DFT-PBE run on BiSb₃Te₆, 2D slab finished: EA = 4.39 eV
DFT-HSE06 run on Sn3SiS8 [C2] finished: computed VBM–CBM gap = 3.16 eV
PET-MAD-S 1.6 (machine-learned potential) run on intermetallic LuYOsAg [F-43m] finished: lowest Γ-point phonon frequency excluding acoustic modes (imaginary reported as negative) = 92.96 cm-1
DFT-PBEsol run on yttrium aluminum fluoride (YAl₃F₁₂) [Im-3m] finished: electron effective mass m* = 0.58 m₀
DFT-PBE run on TiNbMo2 [Imm2], (010) surface, 4.4 Å film finished: workfunction = 4.35 eV
DFT-r2SCAN run on gallium aluminum phosphide (GaAlP₂) [P3m1], (11-20)-oriented surface, 7.7 Å film finished: E_vac − E_VBM = 5.93 eV
DFT-PBE run on monoclinic GaAlO₃ [C2/m], (001)-oriented surface, 22.2 Å film finished: E_vac − E_VBM = 6.78 eV
DFT-HSE06 run on strontium magnesium nitride (SrMg₂N₂) [P-3m1], (11-20)-oriented surface, 3.6 Å film finished: computed min. direct gap = 1.270 eV
Stillinger-Weber (force field) run on zinc(II) sulfide [P4₂/mnm] finished: cell volume per atom = 22.1 Å³/atom; vs experiment: ZnS (8-layer polytype, P63mc): volume 19.71 Å³/atom (diffraction)
DFT-PBEsol run on PdIn [Pm-3m] finished: lattice parameter a = 3.248 Å; vs experiment: a = 3.22 Å (CsCl type)
PBE+D3(BJ) run on MoSSe [P-3m1], neutral Se vacancy, 24-atom cell, from the pure elements finished: E_form = 2.83 eV
DFT-PBE run on Si₂AsP, germanium-on-arsenic substitution (site 2 of 3) in a sheet, 16.7% Ge finished: workfunction = 5.60 eV